| Compound | Symmetry | Case | experimental value | Theory | Remark | Result |
|---|---|---|---|---|---|---|
| SrAu2Ga | R-3m, #166 | - | - | vdW-DF2 | doubtful: it relaxed to a cell whose proportions differ from the given one's by over 8% | electronic density of states near the Fermi level (within about 0.2 eV) 0.467 states/eV per atom; Fermi-surface average of vF 6.224 10⁵ m/s; Voigt–Reuss–Hill shear modulus 14.02 GPa; VRH-averaged elastic modulus E 37.73 GPa; Poisson's ratio νH in the Hill approximation 0.345; polycrystalline longitudinal sound velocity 2.662 km/s |
| HfAlSe | P4/nmm | - | - | DFT-PBEsol | - | volume per atom 19 Å3/atom |
| Hf3Ge3N8 | R-3m, #166 | +1.5% biaxial strain in the (11-20) plane | - | DFT-r2SCAN | - | c-axis length 15.57 Å; volumetric mass density 8.641 g cm⁻³; mean NN distance 2.039 Å; minimum first-shell coordination distance d_min of Hf 2.017 Å; maximum first-shell Hf–neighbour separation r_max 2.194 Å; lattice strain Δd/d0 of the (11-20) planes -1.150 % |
| AcScWO6 | P312, #149 | - | - | r2SCAN+D3(BJ) | - | volume per atom 14 Å3/atom |
| LiInP | P-3m1, #164 | - | - | PET-MAD-S 1.6 (machine-learned potential) | without LO-TO splitting | top zone-centre optical mode 371 cm-1 |
| Mg2SnGeN4 | Pmn21 | -1.5% uniaxial strain along [100] | - | DFT-r2SCAN | - | calculated band gap Eg 2.0 eV |
| BaMgBiBr | R-3m, #166 | - | - | DFT-PBEsol | doubtful | relative permittivity εr (electronic contribution, averaged over directions) 7.968; long-wavelength refractive index n∞ averaged over polarisation directions 2.823 |
| wurtzite CdS | P63mc | +4.5% biaxial strain in the (0001) plane | unstrained CdS (P63mc): band gap = 2.42 eV | DFT-r2SCAN | - | calculated band gap Eg 1.4 eV |
| LaPdGaZn | R3m | - | - | PET-OMAD-S (machine-learned potential) | - | enthalpy of formation -0.6 eV atom⁻¹ |
| Fe2CoGe | P4/mmm, #123 | - | - | DFT-HSE06 | doubtful | enthalpy of formation -0.2 eV atom⁻¹ |
| yttrium orthoaluminate | P21/m, #11 | - | YAlO3 (perovskite, Pnma): formation enthalpy = -1813.4 kJ/mol (298 K) | DFT-PBEsol | - | enthalpy of formation -3.4 eV atom⁻¹ |
| SrAlGaSe4 | Ama2, #40 | on the lattice of BaAlGaSe4 | - | DFT-r2SCAN | - | mean NN distance 2.549 Å; mean distance d_avg of the 8 nearest atoms from the Sr site 3.394 Å |
| K3AlP2 | Ibam, #72 | - | K3AlP2 (P-1): volume = 29.67 Å³/atom (diffraction) | r2SCAN+SOC | - | volume per atom 29 Å3/atom |
| ordered TiSi0.5Ge1.5 | P3m1, #156 | - | - | DFT-PBEsol | - | enthalpy of formation 0.4 eV atom⁻¹ |
| InBiSe2 | R3m, #160 | - | - | PET-OMAD-S (machine-learned potential) | - | C44 18.11 GPa; Poisson's ratio νH in the Hill approximation 0.336; polycrystalline longitudinal sound velocity 2.762 km/s; transverse elastic wave velocity in the polycrystal 1.373 km/s; θD from the mean sound velocity 151.2 K |
| In2AlGaSe6 | P1 | - | - | DFT-PBEsol | - | calculated band gap Eg 0.9 eV |